DFT results

Calculations on Mn4RuGe in Cmmm with r2SCAN yield a net magnetization of 1.88 μ_B/atom.
Calculations on DyPtSb in I-4m2 with rMS-RPBEl yield a net magnetization of 0.00 μ_B/atom.
Calculations on C10H2CuF12O4 in P-1 (at 4 GPa) with rVV10 yield a net magnetization of 0.03 μ_B/atom.
Calculations on C14H8Fe2N6O4S4 in P-1 with LDA yield a net magnetization of 0.05 μ_B/atom.
Calculations on CrFCl2 in Immm with TM yield a net magnetization of 0.75 μ_B/atom.
With HSE06, we obtain for AmOCl in P4/nmm (uniaxial ε_[110] = +2.25%, ε⊥ = 0) a net magnetization of 2.00 μ_B/atom.
With PBEsol, we obtain for RbTmSe2 in R-3m a net magnetization of 0.47 μ_B/atom.
Calculations on Mn2Fe5Pd3 in P2/m with r2SCAN yield a net magnetization of 2.24 μ_B/atom.
With r2SCAN, we obtain for UAg2Si2 in I4/mmm a net magnetization of 0.57 μ_B/atom.
With LDA, we obtain for FeRu5Si4 in P4/mmm (remark: not the ground state) a net magnetization of 0.34 μ_B/atom.
With PBEsol, we obtain for AgMnBi in P4/nmm a net magnetization of 0.00 μ_B/atom.
Calculations on Co3Pb2Al in I4/mmm with PBEsol yield a net magnetization of 0.32 μ_B/atom.
Calculations on Mn2Ge in P-62m with r2SCAN yield a net magnetization of 2.01 μ_B/atom.
With TASK, we obtain for Dy2FeRu3Si4 in C222 a net magnetization of 1.12 μ_B/atom.
With PBEsol, we obtain for PuZn2 in P6/mmm a net magnetization of 1.80 μ_B/atom.
With rMS-RPBEl, we obtain for FeNiPt6 in I4/mmm a net magnetization of 0.78 μ_B/atom.
Calculations on Cr3Fe3Ge2 in R32 with PBEsol+SOC yield a net magnetization of 0.37 μ_B/atom.
Calculations on YCr2Si2 in I4/mmm (+2% (001) biaxial strain) with LDA (VWN) yield a net magnetization of 0.00 μ_B/atom.
With HSE06, we obtain for CaV4O10 in Pmm2 (moments aligned ferromagnetically) a net magnetization of 0.13 μ_B/atom.
Calculations on TaMoCo4 in P-3m1 with rMGGAC yield a net magnetization of 1.29 μ_B/atom.
Calculations on MnPd2In in Fm-3m (+1% (001) biaxial strain) with SCAN+rVV10 yield a net magnetization of 1.10 μ_B/atom.
Calculations on VAg8 in I4/mmm (spins ferromagnetic) with LDA yield a net magnetization of 0.34 μ_B/atom.
Calculations on PdFe2Te4 in C2/m (up-up-down-down antiferromagnetic order) with AM05 yield a net magnetization of 0.00 μ_B/atom.
Calculations on Fe3Al in I4/mmm (-2% biaxial strain in the (001) plane) with r2SCAN yield a net magnetization of 1.76 μ_B/atom. When unstrained Fe3Al (Fm-3m) is measured, the saturation moment per atom is 1.3 μB.
With HSE12s, we obtain for Cs2MoF6 in P-3m1 a net magnetization of 0.22 μ_B/atom.
With HSEsol, we obtain for Pd5Ni in P-62m a net magnetization of 0.50 μ_B/atom.
Calculations on Mn5SeTe4 in I-4m2 with LDA (remark: not the ground state) yield a net magnetization of 2.49 μ_B/atom.
Calculations on NiRhPdGa in F-43m (biaxially strained by +2% in the (001) plane, cell otherwise fixed) with TM yield a net magnetization of 0.25 μ_B/atom.
With r2SCAN, we obtain for NiFe in P42/mmc (initially P42/mmc) a net magnetization of 1.77 μ_B/atom. Experimentally, Fe0.5Ni0.5 (alloy, Fm-3m) has a saturation moment per atom of 1.65 μB (magnetisation).
With GAM, we obtain for NpH3 in P-3m1 a net magnetization of 0.00 μ_B/atom.
Calculations on SmSF in P4/nmm (at 16 GPa) with PBEsol yield a net magnetization of 1.67 μ_B/atom.
Calculations on Sb4MnSe8 in R-3m (+2.4% biaxial strain in the (0001) plane) with HSE06 (remark: doubtful: the run may have ended in a false, metastable or unconverged electronic or spin state) yield a net magnetization of 0.33 μ_B/atom.